With DFT-PBE, we obtain for cubic Co3ZnN in No. 221 (moments aligned ferromagnetically) a unit cell dimension a of 3.741 angstrom, a mass per unit volume of 8.126 g/cm3 and an avg. NN distance r_NN of 2.025 angstrom. Experimentally, Co3ZnN (Pm-3m) has a = 3.764 Å.
Calculations on monoclinic YSc3AlN5 in No. 8 with DFT-PBEsol yield a unit cell dimension a of 9.952 angstrom, a cell parameter along the b axis of 4.528 angstrom, a lattice parameter c of 7.032 angstrom, a mass per unit volume of 4.699 g/cm3, an avg. NN distance r_NN of 2.149 angstrom and an angle β between the conventional lattice vectors a and c of 134.3 deg.